Formula & Symmetry & Case & Functional & Result & experiment \\
\hline
CuCrAs₂S₆ & #15 & - & r2SCAN+rVV10 & mean atomic volume 20 Å3/atom & - \\
LaTe₂ & #164 & - & vdW-DF3-opt2 & mean atomic volume 39 Å3/atom & LaTe2 (P4/nmm): volume 31.74 Å³/atom (diffraction) \\
Sr3AlO4F & I4/mcm & site: Sr2 & PBEsol ΔSCF, scaled to measurement & estimated position of the lowest-energy 4f–5d absorption of trivalent cerium 3.30 eV & - \\
Ca₂TiRuO₆ & #14 & (111) surface plane & r2SCAN & surface energy 1.3 J/m^2 & - \\